First-principles data

CdAs [Pbca], (001) surface, 8.2 Å film; MACE-MPA-0 (machine-learned potential); E_surf 0.37 J m-2
(0001) alpha-cobalt metal surface, film 18.1 angstroms in thickness; WC; magnetic moment 1.61 μB per atom
monoclinic ordered Mg0.25Zn0.75O [Cm, monoclinic], neutral vacancy on the Zn sublattice (site 1 of 3), biaxially strained by -2.4% in the (11-20) plane, cell of 32 atoms; GGA-PBEsol; mean outward displacement of first-shell atoms from the defect site 0.206 Å; largest displacement of a host atom 0.489 Å
As2Se3, sheet; GGA-PBEsol; ionization potential 5.19 eV
orthorhombic RbAlHf2S5O [Amm2, orthorhombic]; GGA-PBE; calculated VBM–CBM gap 1.05 eV
rhombohedral gallium monosulfide (GaS) [R-3m, rhombohedral], isolated sheet, 1 layer thick; HSE06@PBE; calculated VBM–CBM gap 3.43 eV; vs experimental value: GaS (3-layer polytype, R-3m): band gap = 2.55 eV (film, room-temperature photoluminescence)
monoclinic ordered Ge0.4Si0.6 [C2/m, monoclinic], Bi dopant on a Ge site (next to 4 Ge), sublattice concentration 1/12; MACE-MPA-0 (machine-learned potential); substitution energy 1.21 eV
(311) cubic AuGe2 surface [Fm-3m, cubic], film 5.6 angstroms in thickness; GGA-PBEsol; E_surf 0.74 J m-2
orthorhombic SnHfSi2O8 [Imm2, orthorhombic]; r²SCAN (remark: doubtful: the cell and its end members may not have kept one structure); mixing enthalpy with respect to Immm SnSi3O8 and Immm SnHf3O8 73.83 meV per atom
YInSSe2 [R3m], sheet, 2 layers; PBE+D3(BJ) (remark: doubtful); ionization potential 6.90 eV
(0001) hexagonal close-packed titanium surface, film 18.3 angstroms in thickness; MS2; vacuum work function 4.60 eV; vs experimental value: work function = 4.45 eV ((0001) face)
tetragonal Ba3SnO5 [I4/mcm, tetragonal]; r²SCAN (remark: doubtful); hole eff. mass (directional harmonic avg.) 1.248 m0
monoclinic H2Mg2SiO5 [Cm, monoclinic], neutral vacancy on the H sublattice (site 1 of 2), 40 atoms per supercell; GGA-PBEsol; M_tot per cell 1 Bohr magnetons
(100) tetragonal ordered Ba0.8Sr0.2 surface [I4/m, tetragonal], film 10.8 angstroms in thickness; PET-MAD-S 1.6 (machine-learned potential); E_surf 0.36 J m-2
rhombohedral In2Al2AsSb3 [R3m, rhombohedral]; vdW-DF-C09; electronic DOS in a window of about ±0.4 eV centered on the Fermi energy 0.040 states/eV per atom
hexagonal ordered AlSe0.5S0.5 [P63mc, hexagonal]; PBE+D3(BJ); a 3.636 Å; c-axis length 16.02 Å; density 2.987 g/cm^3; ⟨dNN⟩ 2.382 Å; mean spacing of neighbouring layers 8.011 Å